Simulation summary

At the hybrid DFT (HSE06) level, YInTeSe in R3m, No. 160 shows a calculated smallest direct gap of 1.625 eV.
According to HSE06@PBE, the (110) surface of stishovite (SiO2) (15.0 Å thick film) has a calculated smallest direct gap of 5.839 eV. Experiment gives bulk SiO2 (P42/mnm) an optical gap of 8.75 eV (single crystal, 290 K, optical absorption threshold).
According to HSE06@PBE, Al3PAsSb in Cm, No. 8 has a calculated smallest direct gap of 1.470 eV.
At the HSE06@PBE level, the (0001) surface of β-Si3N4 in P63/m (5.8 Å film) shows a calculated smallest direct gap of 3.723 eV. When bulk Si3N4 (cubic spinel, Fd-3m) is measured, the band gap is 4.8 eV (powder, soft X-ray absorption and emission spectroscopy).
At the HSEsol level, the (010) surface of Sc4AlInN6 in C2/m, No. 12 (9.4 Å thick film) shows a calculated smallest direct gap of 1.982 eV.
At the HSE06@PBE level, a nanosheet of MoSeTe in P-3m1, No. 164 (3 layers thick) shows a calculated smallest direct gap of 1.802 eV.
According to RPBE, the (110) surface of CsKS in F-43m, No. 216 (13.7 Å thick film) has a calculated smallest direct gap of 1.902 eV.
According to DFT (PBE), SrGaSiH in P3m1, No. 156 has a calculated smallest direct gap of 1.045 eV.